1. KNb3Mo2O14 [R-3m]: hybrid DFT (HSE06) calculated band gap Eg 3.8 eV
2. Pd5Be4P [Cmmm]: DFT (r2SCAN) calculated band gap Eg 0.0 eV
3. RbZnSb [P4/nmm]: r2SCAN+rVV10 theoretical density 4.97 g cm⁻³, E_compound − E_competing phases 51 meV per atom, cohesive energy Ec 2.20 eV atom⁻¹, Fermi-level density of states 0.14 per eV per atom
4. La3Al2O7 [I4/mmm]: DFT (r2SCAN) magnetization M 0.0 μB/atom
5. IrVO4 [Cmmm]: DFT (r2SCAN) shear modulus 109 GPa, elastic modulus 288 GPa
6. Cs2Sb2As4Te [P-1]: r2SCAN+rVV10 volume per atom 39 Å³/atom
7. Er6Cu2Al [Immm]: DFT (r2SCAN) (remark: 4f moments left out) magnetization M 0.0 μB/atom
8. TlDy15O23(O2) [P1]: DFT (r2SCAN) hole polaron level above the VBM 2.52 eV, STH binding energy 1.20 eV
9. ordered RuGe0.125Si0.875 [Pm-3m]: DFT (PBEsol) Wulff-shape surface energy Σγ_hkl A_hkl/ΣA_hkl 1.87 J m⁻², Wulff shape flatness 1, elongation of the Wulff shape 1, sphericity of the equilibrium crystal shape 0.93, formation energy of a 5-nanometer particle -0.469 eV atom⁻¹
10. Ti2ZnSb3 [P-4m2]: DFT (r2SCAN) E_compound − E_competing phases 40 meV per atom, Fermi-level density of states 0.53 per eV per atom
11. MgV2O6 [Pbca]: r2SCAN+U shear modulus 34 GPa, elastic modulus 86 GPa
12. PbScInTeSe6 [C2]: r2SCAN+rVV10 magnetization M 0.0 μB/atom
13. Mg2Hf4N [P-3m1]: DFT (r2SCAN) magnetization M 0.0 μB/atom
14. ZrAgH(001) [P4/nmm]: DFT (r2SCAN) workfunction 3.8 eV
15. Hf2GeO6 [I4_1/a]: DFT (r2SCAN) bulk modulus K 231 GPa
16. omeiite (OsAs2) [Pnnm]: r2SCANh calculated minimum vertical gap between the valence and conduction bands 1.59 eV, calculated energy gap including spin-orbit interaction 1.24 eV, theoretical density 11.16 g cm⁻³, E_compound − E_competing phases -212 meV per atom; vs measured: optical gap = 0.9 eV (at 300 K, by optical reflection, on a polycrystal), density = 11.2 g/cm³ (omeiite, 298 K, calculated from cell of natural mineral, about 14% Ru on Os site, X-ray cell)